monoclinic InSb3Se3Te3 (Cm), with the lattice vectors of BiSb3Se3Te3 by revTPSS → theoretical band gap 0.2 eV
TiMoN2 (P3m1) by PBE → density 7.168 g/cm³, mean distance to the nearest neighbour 2.146 Å, lattice constant a 2.875 Å, lattice constant c 11.12 Å, mean distance from the Ti site to its 6 nearest neighbours 2.154 Å
Na6O2ClI (P4/mmm) by MACE-MPA-0 (machine-learned potential) → bulk modulus 29 GPa
cubic perovskite AlLaO3, biaxially strained by +0.75% in the (001) plane by LDA → volume 11 Å³ per atom [measured: unstrained AlLaO3 (Pm-3m): volume = 11.08 Å³/atom (diffraction)]
monoclinic C4Hf2MoZr (C2/m), +4.5% shear deformation between [100] and [010] by PBEsol → density of states within about 0.2 eV of the Fermi level 0.357 states/eV per atom
monoclinic La4O9Y2 (C2/m) by PBEsol → lattice constant a 13.57 Å, lattice constant b 3.826 Å, lattice constant c 8.891 Å, density 6.475 g/cm³, mean distance to the nearest neighbour 2.317 Å, β of the conventional cell 102.8 °
CsAu2Br3 (Cmcm) by PBE+D3 (remark: doubtful: it includes the strain energy of another functional's geometry) → energy of formation -0.7 eV per atom
monoclinic ordered PtNiGe0.5Si1.5 (Pm), biaxially strained by -2% in the (100) plane by PBE → density of states within about 0.2 eV of the Fermi level 0.256 states/eV per atom, energy relative to the unstrained cell 8.966 meV/atom, mean in-plane stress, positive in tension -4.770 GPa
tetragonal Ir3Mn3Sn2 (P4mm) by PBE → volume 16 Å³ per atom
orthorhombic ordered Al0.5Ga0.5P (Ima2) by GFN1-xTB (tight binding) → volume 22 Å³ per atom
NdGa3 (Pm-3m) by PBEsol → energy of formation -0.6 eV per atom
monoclinic ordered GeS0.5Se1.5 (C2), -1.6% strain applied along the [001] axis by r2SCAN → theoretical smallest direct gap 2.340 eV
monoclinic ordered Ga0.875Al0.125P0.375As0.625 (Cm) by PBE+D3(BJ) (remark: doubtful: it includes the strain energy of another functional's geometry) → energy of formation -0.3 eV per atom
tetragonal GeLa2MgO6 (P4/mmm) by LAK → theoretical band gap 3.7 eV
rhombohedral CHfNW (R3m) by rev-vdW-DF2 → density of states within about 0.2 eV of the Fermi level 0.316 states/eV per atom, mean Fermi velocity 6.272 10⁵ m/s
trigonal ordered Hg0.25Zn0.75S0.875Se0.125 (P3m1), biaxially strained by -2% in the (11-20) plane by PBE → volume 22 Å³ per atom
ReMoO6 (P4/mmm), -2% biaxial strain in the (001) plane by PBEsol → density of states within about 0.2 eV of the Fermi level 0.154 states/eV per atom, energy relative to the unstrained cell 24.67 meV/atom, mean in-plane stress, positive in tension -15.01 GPa
MgGeN2 (R3m) by revPBE+D3(BJ) (remark: without LO-TO splitting) → top optical phonon 804 cm⁻¹
tetragonal Au6PdPt (P4/mmm) by EAM (force field) → bulk modulus 175 GPa
tetragonal N3Ti2Zr (I4/mmm), biaxially strained by +1% in the (001) plane by PET-MAD-S 1.6 (machine-learned potential) → volume 11 Å³ per atom
rhombohedral ordered In0.5Al0.5P (R3m), biaxially strained by -2% in the (0001) plane by PET-OMat-S (machine-learned potential) → energy relative to the unstrained cell 8.925 meV/atom, mean in-plane stress, positive in tension -3.133 GPa
tetragonal CNbSiTi (P4/mmm), 1.5 GPa by PBE → volume 14 Å³ per atom
trigonal HfS6TaV (P3m1) by LDA (remark: doubtful: it includes the strain energy of another functional's geometry) → energy of formation -1.3 eV per atom
LiFeSi2O6 (C2/c) by PBE+U → lattice constant a 9.797 Å, lattice constant b 8.816 Å, lattice constant c 5.360 Å, β of the conventional cell 110.6 ° [measured: a = 9.67, b = 8.663, c = 5.297 Å (295 K, synchrotron powder XRD, on the paper's own axes)]
orthorhombic AuNiSn8 (C222), -0.75% strain applied along the [010] axis by MACE-MPA-0 (machine-learned potential) → energy relative to the unstrained cell 0.248 meV/atom, uniaxial stress, positive in tension -0.424 GPa
cubic CeF6Tl3 (Fm-3m), 1.5 GPa by HSE06 → largest spin moment on one atom 0.902 μB
orthorhombic Ga8Y3 (Immm) by rev-vdW-DF2 → density of states within about 0.4 eV of the Fermi level 0.294 states/eV per atom
trigonal C2NTa6 (P312), (0001) biaxial strain, ε_∥ = +1.5%, ε_⊥ = 0 by MACE-MPA-0 (machine-learned potential) → energy relative to the unstrained cell 11.96 meV/atom, mean in-plane stress, positive in tension 8.924 GPa
Ru (Fm-3m) by PBEsol → volume 13 Å³ per atom [measured: Ru (P63/mmc): volume = 13.55 Å³/atom (diffraction)]
triclinic ReSb4 (P-1), biaxially strained by +1% in the (100) plane by PBEsol → lattice constant a 6.317 Å, lattice constant b 7.123 Å, lattice constant c 7.170 Å, density 8.472 g/cm³, mean distance to the nearest neighbour 2.654 Å, shortest distance from Re to its first shell of neighbours 2.630 Å
hexagonal ordered CuSe0.5Te0.5 (P-6m2) by PET-OMat-S (machine-learned potential) (remark: without LO-TO splitting) → top optical phonon 163 cm⁻¹
rutile GeO2 (P42/mnm) by LAK → volume 9 Å³ per atom [measured: volume = 9.23 Å³/atom (diffraction)]